DFT results

Crystal & Space group & Functional & Result & expt. \\
\hline
CaKIBr$_2$ & No. 63 & r2SCAN+rVV10 & K-site V$_{zz}$ 0.30 ×10²¹ V/m²; potassium electric field gradient (EFG) asymmetry parameter 0.70; abs(C$_Q$) for K 0.442 MHz; frequency of the uppermost K NQR line 0.239 MHz; Ca-site V$_{zz}$ -0.75 ×10²¹ V/m²; calcium electric field gradient (EFG) asymmetry parameter 0.39 & - \\
CuAl & P21/m & r2SCAN meta-GGA & elastic stiffness constant C$_{44}$ 72.3 GPa; elastic stiffness constant C$_{55}$ 80.8 GPa; elastic stiffness constant C$_{66}$ 77.9 GPa; elastic stiffness constant C$_{15}$ -9.6 GPa; elastic stiffness constant C$_{25}$ 2.3 GPa; elastic stiffness constant C$_{35}$ -10.4 GPa & - \\
Sr6IrAu2 & Pnnm & r2SCAN meta-GGA & DOS at the Fermi level (SOC included) 0.54 per eV per atom & - \\
NiTiF6 & Fm-3m & r2SCAN+U & antiferromagnetic-to-paramagnetic transition temperature 8.0 K; mean-field transition temperature T$_{MF}$ 11 K; Curie–Weiss temperature -11 K; bandwidth of spin-wave excitations 2.9 meV; spin-wave velocity v$_{sw}$ (maximum) 2.0 km s⁻¹ & - \\
loellingite iron diarsenide & - & r2SCAN shifted to the HSE06 gap & zero-frequency electronic refractive index 4.05; ion-clamped dielectric constant 16.4; index of refraction at 589 nm 4.94; long-wavelength birefringence 0.290; Δn(589 nm) 0.931; threshold energy for direct absorption of 1 per micrometer 1.74 eV & - \\
RhTiP & No. 189 & r2SCAN meta-GGA & volume-normalised absorption cross-section of a small spherical particle in water over 400–700 nm 12 μm²/μm³; volume-normalised absorption cross-section of a small spherical particle in water over 700–1350 nm 4.2 μm²/μm³ & - \\
Ti$_3$Zr$_2$Hf$_2$ & No. 12 & r2SCAN meta-GGA & electronic density of states at the Fermi level N(E$_F$) 1.10 per eV per atom & - \\
NbZr$_2$HfO & No. 123 & r2SCAN meta-GGA & intensity reflection coefficient at 450 nm 53 %; intensity reflection coefficient at 550 nm 58 %; intensity reflection coefficient at 633 nm 60 %; intensity reflection coefficient at 650 nm 60 % & - \\
AlAuMn & No. 123 & r2SCAN meta-GGA & unscreened plasma energy of the conduction electrons 5.96 eV; lowest of the three principal unscreened plasma energies 5.55 eV; lowest plasmon energy ħω_pl 15.49 eV; negative of the ratio of the real to the imaginary part of the permittivity at 633 nm 0.29; solar-weighted absorptance of an optically thick sample 35 %; luminous transmittance T$_{lum}$ for a 10 nm thin film 26 % & - \\
CuAg$_3$S$_2$ & No. 88 & HSE06 hybrid DFT & calculated band gap 1.95 eV & CuAg3S2 (room-temperature tetragonal, I41/amd): band gap 1.05 eV (powder, 300 K, diffuse reflectance) \\
monoclinic K3Fe(CN)6 & P21/c & r2SCAN shifted to the HSE06 gap & real part of the refractive index for E ∥ b at 589 nm 1.62; n at 589 nm along the indicatrix axis 32° from the crystallographic c axis 1.63; refractive index n at 49° from [100] (λ = 589 nm) 1.63 & refractive index 1.569 (monoclinic) \\
AuBa$_2$P & No. 166 & r2SCAN+rVV10 & calculated minimum vertical band gap in the presence of SOC 0.71 eV & - \\
BiPtMg$_2$ & No. 123 & r2SCAN meta-GGA & elastic stiffness constant C$_{11}$ 86.1 GPa; elastic stiffness constant C$_{12}$ 83.1 GPa; elastic stiffness constant C$_{13}$ 49.8 GPa; elastic stiffness constant C$_{33}$ 66.1 GPa; elastic stiffness constant C$_{44}$ 2.5 GPa; elastic stiffness constant C$_{66}$ 26.8 GPa & - \\
V$_5$Se$_2$S$_6$ & No. 12 & r2SCAN meta-GGA & calculated band gap 0.18 eV & - \\
LaAg3Al & I4mm & r2SCAN meta-GGA & minimum silver–aluminum bond distance d$_{min}$ 2.57 Å; minimum lanthanum–silver bond distance d$_{min}$ 3.31 Å & - \\
AlAsO$_4$ (aluminum arsenate) & No. 63 & r2SCAN meta-GGA & abs(C$_Q$) for As 36.6 MHz; frequency of the uppermost As NQR line 20.8 MHz & - \\